We ran DFT-PBE on PbAl2HfO6 (space group P-3m1) and found that its formation energy is -2.5 eV/atom. As measured, GaN (P63mc) has a formation enthalpy of -160 kJ/mol (298 K, thermochemical tables). We ran DFT-PBE on gallium(III) nitride (space group P63/mmc) (remark: doubtful: it includes the strain energy of another functional's geometry) and found that its formation energy is 0.1 eV/atom. We ran DFT-PBE on BiPd (space group P63/mmc) and found that its formation energy is -0.3 eV/atom. When Hf2TiWSi8 (space group C222) is calculated with DFT-r2SCAN (remark: doubtful: it includes the strain energy of another functional's geometry), the formation energy is -0.4 eV/atom. In experiments on Zn2SiO4 (R-3), the formation enthalpy is -1643 kJ/mol (298 K, Kubaschewski's thermochemical tables). We ran DFT-r2SCAN on spinel zinc orthosilicate and found that its formation energy is -2.2 eV/atom. When Ti3Ta3C4Si2 (space group P3m1) is calculated with SevenNet-0 (machine-learned potential), the formation energy is -0.8 eV/atom. We ran PBE+D3 on In3GaP2As2 (space group Pm) (remark: doubtful: it includes the strain energy of another functional's geometry) and found that its formation energy is -0.3 eV/atom. We ran DFT-PBEsol on TiGeO4 (space group P63mc) (remark: doubtful) and found that its formation energy is -2.4 eV/atom. When Li2NaGa2 (space group I4/mmm) is calculated with DFT-PBEsol, the formation energy is 0.0 eV/atom. We ran DFT-PBE on Cr2B2C (space group Cmcm) and found that its formation energy is -0.1 eV/atom. We ran DFT-PBE on Zr2SiN3 (space group P-3m1) (remark: doubtful: it includes the strain energy of another functional's geometry) and found that its formation energy is -1.0 eV/atom. When Mg3Cu2O5 (space group R-3m) is calculated with DFT-PBEsol, the formation energy is -1.8 eV/atom.